Computed values

compound; space group; case; theory; remark; result; observed
ordered InCl0.5Br0.5; No. 38; two-dimensional structure, 2 layers; GLLB-SC; -; hole mass (harmonic mean over directions) 0.271 m_e; -
WGeSi(010) surface; No. 63; 8.1 Å film; r²SCAN; -; work function 4.4 eV; -
AuCu5(001) surface; No. 10; 12.8 Å film; GGA-PBE; -; surface energy 1.4 J/m2; -
GeTe; No. 72; two-dimensional structure, 2 layers; HSE; doubtful: the step to a band edge, which was taken from another method's bands, may not hold here; calculated band gap 0.5 eV; bulk GeTe (R3m): optical gap = 0.8 eV (crystalline, approximate absorption edge, probably Burstein-shifted above the true gap)
chalcopyrite CuGaS2(110) surface; -; 7.5 Å film; GGA-PBEsol; -; electron affinity 3.9 eV; -
ordered In0.5Ga0.5S0.25Se0.75; No. 156; neutral vacancy on the Ga sublattice (next to 1 Ga and 3 Se), 32-atom cell; r2SCAN+D3(BJ); -; "net spin moment of the cell 0.936 μB; largest spin moment on one atom 0.088 μB"; -
In3TeSeS; No. 8; -; LDA; -; calculated band gap 0.2 eV; -
TiPtSi2(100) surface; No. 31; 6.1 Å film; optB88-vdW; -; calculated band gap 0.0 eV; -
B1 ScN(001) surface; -; 4.5 Å film; GGA-PBE; -; ionization energy 3.3 eV; -
ZrNF; F-43m; (110) surface, 9.1 Å film; AM05; -; electron affinity 1.8 eV; -
Pt2Mo-type MoNi2(110) surface; -; 10.5 Å film; GGA-PBEsol; -; surface energy 2.6 J/m2; -
hcp Cu; P63/mmc; (0001) surface, 16.6 Å film; PET-OMAD-S (machine-learned potential); -; surface energy 1.6 J/m2; Cu (Fm-3m): mean surface energy = 1.725 J/m²
YNbO4; No. 13; Nb-site Mo, 1 in 4; optB88-vdW; -; "net spin moment of the cell 1 μB; largest spin moment on one atom 0.719 μB"; -
Mn2Fe3; No. 69; -; GGA-PBEsol; -; calculated band gap 0.0 eV; -
CsKSnCl6(110) surface; No. 216; 11.1 Å film; GGA-PBE; -; "mean distance to the nearest neighbour 2.696 Å; distance between the film's outermost nuclei 10.76 Å; shortest distance between two atoms 2.444 Å"; -
C15 MgZn2; -; neutral vacancy on the Zn sublattice, 24-atom cell, Mg-rich; rSCAN; doubtful: it includes the strain energy of another functional's geometry; formation energy 0.5 eV; -
SnSSe; No. 186; -; HSE06@PBE; -; calculated band gap 1.2 eV; SnSSe (alloy, P-3m1): band gap = 1.59 eV (nanostructure, diffuse reflectance)
Pt3TeSe5; Cm; neutral Pt vacancy (next to 6 Se), 27-atom cell; optB88-vdW; -; density of states within about 0.4 eV of the Fermi level 0.310 states/eV per atom; -
AlBN2; No. 156; neutral vacancy on the Al sublattice, under -1% of biaxial strain in the (0001) plane, 36-atom cell; GGA-PBEsol; -; net spin moment of the cell 2.96 μB; -
Rh(111) surface; No. 225; 4.4 Å film; GGA-PBEsol; -; surface energy 2.4 J/m2; -
Hf2Nb4C5; No. 5; -; GGA-PBE; -; "lattice constant a 5.574 Å; lattice constant b 9.573 Å; lattice constant c 5.570 Å; density 9.376 g/cm³; mean distance to the nearest neighbour 2.170 Å; β of the conventional cell 110.0 °"; -
TiGeSi; P2/c; -; GGA-PBEsol; -; "lattice constant a 4.873 Å; lattice constant b 8.367 Å; lattice constant c 4.956 Å; density 5.606 g/cm³; mean distance to the nearest neighbour 2.566 Å; β of the conventional cell 119.4 °"; -
KLaTi2O6; I-42m; -; HSE; -; calculated band gap 3.3 eV; -
CoSb2O6; P42/mnm; (100) surface, 7.0 Å film; SevenNet-l3i5 (machine-learned potential); -; surface energy 1.0 J/m2; -
ScInAl2S6; No. 146; Al-site Ge (site 1 of 2), 1 in 8; PET-OMat-S (machine-learned potential); -; substitution energy 2.4 eV; -
InBP2; No. 160; neutral H interstitial defect, 28-atom cell; LDA; -; density of states within about 0.4 eV of the Fermi level 0.178 states/eV per atom; -
AlB2N3(010) surface; No. 8; 6.6 Å film; GGA-PBE; -; ionization energy 5.0 eV; -
body-centered cubic K(001) surface; -; 7.8 Å film; GGA-PBEsol; -; work function 2.2 eV; K (Im-3m): work function = 2.15 eV (mean of several measurements)
Hg2Zn3Te2SSe2; Cm; -; PET-OMat-S (machine-learned potential); -; volume 28 Å³/atom; -
α-CsCl(110) surface; -; 5.6 Å film; RPBE; doubtful: it includes the strain energy of another functional's geometry; surface energy 0.1 J/m2; -
As2Se3; No. 12; -; LDA; -; calculated smallest direct gap 0.572 eV; As2Se3 (phase not stated): smallest direct gap = 2.2 eV (single crystal, optical absorption and photoconduction)
MgGeO3; C2/m; In substituting for Ge, 16.7% In; GGA-PBEsol; doubtful; "net spin moment of the cell 0.998 μB; largest spin moment on one atom 0.342 μB"; -